First-principles data

C2Si (P3m1, trigonal) by CHGNet 0.3.0 (machine-learned potential) -> average volume per atom 8.7 A^3/atom
LaO4Ta (C2/c, monoclinic) by r²SCAN -> average volume per atom 13.8 A^3/atom [lab value: LaO4Ta (Cmc21): volume = 13.72 Å³/atom (diffraction)]
AlB2-type HfB2 (P6/mmm), at 8 GPa by MS2 -> average volume per atom 9.5 A^3/atom [lab value: HfB2 (P6/mmm) at ambient pressure: volume = 9.90 Å³/atom (diffraction)]
BaCuP (P63/mmc) by PET-OMat-S (machine-learned potential) -> average volume per atom 23.7 A^3/atom
AlBi2O6Sc (P4/mmm, tetragonal) by MACE-MPA-0 (machine-learned potential) -> average volume per atom 12.3 A^3/atom
PdCoOS (R3m) by PET-MAD-S 1.6 (machine-learned potential) -> average volume per atom 12.6 A^3/atom
AlGa2LuO6 (R3, rhombohedral) by MACE-MPA-0 (machine-learned potential) -> average volume per atom 10.4 A^3/atom
CrNiSi (Pnma) by PBE -> average volume per atom 12.1 A^3/atom
AsSb3 (Cm, monoclinic), (100) biaxial strain, ε = +1% by LDA -> average volume per atom 27.8 A^3/atom
LiZn3B (P6/mmm) by MACE-MPA-0 (machine-learned potential) -> average volume per atom 14.5 A^3/atom
orthorhombic tridymite (O2Si) (C222_1, orthorhombic), +1% [100] uniaxial strain by BKS (force field) -> average volume per atom 15.0 A^3/atom [lab value: unstrained O2Si (C2221): volume = 15.08 Å³/atom (diffraction)]
Ag2CuSn (P-6m2, hexagonal), pressurized to 12 GPa by LDA -> average volume per atom 15.6 A^3/atom